First-principles data

cubic Rh3 Ru1 [Pm-3m] / MACE-MPA-0 (machine-learned potential) / atomic volume 14 Å3/atom
rock-salt sodium bromide, under uniaxial strain of -1% in the [001] direction / WC / atomic volume 26 Å3/atom [measured: unstrained NaBr (Fm-3m): volume 26.64 Å³/atom (diffraction)]
CsIn [Fd-3m] / optB88-vdW / atomic volume 40 Å3/atom
rutile ZnF2 [P42/mnm], at 8 GPa / PET-MAD-S 1.6 (machine-learned potential) / atomic volume 11 Å3/atom [measured: ZnF2 (P42/mnm) at ambient pressure: volume 11.56 Å³/atom (diffraction)]
zinc-blende carborundum, -3.6% (001) biaxial strain / revTPSS / atomic volume 10 Å3/atom [measured: unstrained SiC (F-43m): volume 10.35 Å³/atom (diffraction)]
CrB-type NbB [Cmcm] / SevenNet-0 (machine-learned potential) / atomic volume 12 Å3/atom [measured: volume 11.39 Å³/atom (diffraction)]
tetragonal ordered NaMg0.25Zn0.75As [I-42m] / PET-OMAD-S (machine-learned potential) / atomic volume 21 Å3/atom
AlB2-type niobium diboride [P6/mmm] / r²SCAN / atomic volume 9 Å3/atom
trigonal ordered Ge0.125Si0.875 [P3m1] / GGA-PBEsol / atomic volume 20 Å3/atom
CrB-type CaSi [Cmcm] / r²SCAN / atomic volume 24 Å3/atom [measured: volume 24.22 Å³/atom (diffraction)]
rhombohedral Si1 Y2 [R-3m] / LDA / atomic volume 27 Å3/atom
cubic ReO3 [Pm-3m], +1.2% biaxial strain in the (001) plane / GGA-PBEsol / atomic volume 13 Å3/atom [measured: unstrained ReO3 (Pm-3m): volume 13.02 Å³/atom (diffraction)]
cubic Ge1 Pt1 Zr1 [F-43m], P = 3 GPa / LDA / atomic volume 18 Å3/atom [measured: Ge1 Pt1 Zr1 (Pnma) at ambient pressure: volume 16.91 Å³/atom (295 K, diffraction)]
hexagonal beryllium (Be) [P63/mmc] / CHGNet 0.3.0 (machine-learned potential) / atomic volume 8 Å3/atom [measured: volume 8.11 Å³/atom (diffraction)]
orthorhombic boron nitride (BN) [Fmm2], -1% (010) biaxial strain / rev-vdW-DF2 / atomic volume 9 Å3/atom [measured: unstrained BN (F-43m): volume 5.91 Å³/atom (diffraction)]
cubic Pt2 Sr1 [Fd-3m] / GGA-PBEsol / atomic volume 19 Å3/atom